DFT results

When unstrained InAs (F-43m) is measured, the Poisson's ratio is 0.282 (isotropic average of measured elastic constants), the longitudinal speed of sound is 4.2 km/s and the transverse speed of sound is 2.35 km/s. When unstrained InAs (sphalerite, F-43m) is measured, the Debye temperature is 249 K. According to PET-MAD-S 1.6 (machine-learned potential), wurtzite InAs in P6_3mc, no. 186 (in the unit cell of InP) has an elastic constant C44 of 16.93 GPa, a Poisson's ratio (Hill average) of 0.385, a longitudinal speed of sound in a polycrystal of 4.347 km/s, a transverse speed of sound in a polycrystal of 1.879 km/s and an elastic Debye temperature of 214.2 K.
According to MACE-MPA-0 (machine-learned potential), the Ta-W-Co compound TaWCo6 in P-6m2, no. 187 has an elastic constant C44 of 90.26 GPa.
Experiment gives S (amorphous, glassy) a Poisson's ratio of 0.379 (273 K). According to PBEsol, S in P3121 (remark: doubtful) has an elastic constant C44 of 7.67 GPa and a Poisson's ratio (Hill average) of 0.257.
At the PET-MAD-S 1.6 (machine-learned potential) level, KTiPBr2 in P-6m2, no. 187 (in the unit cell of KHfPBr2) shows an elastic constant C44 of 19.64 GPa and a Poisson's ratio (Hill average) of 0.339.
According to PET-OMat-S (machine-learned potential), the tungsten cadmium lead selenide W6CdPbSe6 in P-6, no. 174 has an elastic constant C44 of 15.79 GPa.
According to PBE, ordered Na1.5Li1.5P in P3m1, no. 156 has an elastic constant C44 of 7.03 GPa.
At the PET-OMat-S (machine-learned potential) level, ordered Hf0.25Zr0.25Ti0.5Re2 in P3m1, no. 156 shows an elastic constant C44 of 44.13 GPa.
Measurements on Pt (Fm-3m) find a C44 of 76.5 GPa (fcc), a Poisson's ratio of 0.39, a longitudinal speed of sound of 4.08 km/s (polycrystal), a transverse speed of sound of 1.67 km/s (298 K) and a Debye temperature of 237 K (compiled low-temperature limit). According to r2SCAN, fcc Pt has an elastic constant C44 of 56.80 GPa, a Poisson's ratio (Hill average) of 0.412, a longitudinal speed of sound in a polycrystal of 4.016 km/s, a transverse speed of sound in a polycrystal of 1.554 km/s and an elastic Debye temperature of 211.2 K.
According to PET-OMat-S (machine-learned potential), Al7P4As3 in R3m, no. 160 has an elastic constant C44 of 38.03 GPa, a Poisson's ratio (Hill average) of 0.258, a Vickers hardness (empirical estimate) of 6.534 GPa, a longitudinal speed of sound in a polycrystal of 6.759 km/s, a transverse speed of sound in a polycrystal of 3.861 km/s and an elastic Debye temperature of 456.1 K.
At the PET-OMat-S (machine-learned potential) level, the lutetium gadolinium telluride LuGdTe2 in R-3m, no. 166 shows an elastic constant C44 of 46.77 GPa, a Poisson's ratio (Hill average) of 0.344, a longitudinal speed of sound in a polycrystal of 3.197 km/s, a transverse speed of sound in a polycrystal of 1.561 km/s and an elastic Debye temperature of 169.7 K.
At the MACE-MPA-0 (machine-learned potential) level, KMn2As2 in I4/mmm (remark: not the ground state) shows an elastic constant C44 of 20.58 GPa, a Poisson's ratio (Hill average) of 0.221, a longitudinal speed of sound in a polycrystal of 3.595 km/s, a transverse speed of sound in a polycrystal of 2.152 km/s and an elastic Debye temperature of 255.8 K.
As measured, Pd (Fm-3m) has a C44 of 71.37 GPa (single crystal, 293 K, ultrasonic), a Poisson's ratio of 0.39 (296 K, annealed), a longitudinal speed of sound of 4540 m/s (fcc, 293 K), a transverse speed of sound of 2.005 km/s (cubic, 0 K) and a Debye temperature of 270 K (resistivity, Bloch-Grüneisen fit, high-temperature value (theta/3 to theta)). At the revTPSS level, Pd in Fm-3m shows an elastic constant C44 of 83.32 GPa, a Poisson's ratio (Hill average) of 0.378, a longitudinal speed of sound in a polycrystal of 4.816 km/s, a transverse speed of sound in a polycrystal of 2.131 km/s and an elastic Debye temperature of 293.0 K.